DFT results

* Zn$_{2}$MgTe$_{3}$ in Cm, no. 8, +3% uniaxial strain along [100]: PBEsol0 theoretical band gap 2.7 eV
* Zn$_{3}$MnRbF$_{9}$ in P$\bar{6}$c2, no. 188: PBE+U formation energy -2.7 eV per atom
* NiAs-type MnSb in P63/mmc: r2SCAN magnetic moment 1.9 μB per atom; vs experiment: saturation moment per atom 1.75 μB
* Cd2O8SSe in Pm, (001) biaxial strain, ε = +1%: PBE longest distance from O to its first shell of neighbours 1.692 Å, strain normal to the (001) plane -0.946 %
* RuZrBa$_{2}$O$_{6}$ in Fm$\bar{3}$m, no. 225, at 1.5 GPa: CHGNet 0.3.0 (machine-learned potential) volume 14 Å³ per atom
* MoW$_{2}$ in Cmme, no. 67, +1.2% biaxial strain in the (001) plane: r2SCAN longest distance from W to its first shell of neighbours 2.781 Å, strain normal to the (001) plane -0.944 %
* Pb$_{5}$C$_{4}$Ge in R3m, no. 160, at 5 GPa: PBEsol volume 20 Å³ per atom
* GaKF$_{4}$ in I$\bar{4}$m2, no. 119: PBE hole mass (harmonic mean over directions) 4.296 m_e, shear modulus (Hill average) 7.45 GPa, Young's modulus (Hill average) 19.65 GPa, elastic constant C11 36.10 GPa, elastic constant C12 18.88 GPa
* Al$_{2}$AsSb in R3m, no. 160: GW (G0W0 from PBE) theoretical band gap 1.2 eV
* Ni$_{3}$RuSi$_{4}$ in Pm, no. 6: MACE-MPA-0 (machine-learned potential) shear modulus (Hill average) 82.66 GPa, Young's modulus (Hill average) 213.4 GPa, Poisson's ratio (Hill average) 0.291, longitudinal speed of sound in a polycrystal 6.617 km/s, transverse speed of sound in a polycrystal 3.593 km/s, elastic Debye temperature 512.5 K
* WFeO$_{3}$F$_{2}$ in Cmcm, no. 63: r2SCAN largest spin moment on one atom 3.660 μB
* Nd2NiO4 in I4/mmm, #139: PBE (remark: not the ground state) magnetic moment 1.0 μB per atom
* Al$_{8}$C$_{3}$Sn$_{3}$ in C2/m, no. 12, at 2.5 GPa: PBE (remark: doubtful) density of states within about 0.4 eV of the Fermi level 0.251 states/eV per atom
* tetragonal LaOF: PBE+D3 volume 16 Å³ per atom; vs experiment: volume 16.32 Å³/atom (diffraction)
* 4H-SiC in P6$_{3}$mc, no. 186, -2.4% biaxial strain in the (0001) plane: GFN1-xTB (tight binding) energy relative to the unstrained cell 20.85 meV/atom, mean in-plane stress, positive in tension -12.76 GPa
* LaAl2BiO6 in R32, #155: PBE theoretical smallest direct gap 2.813 eV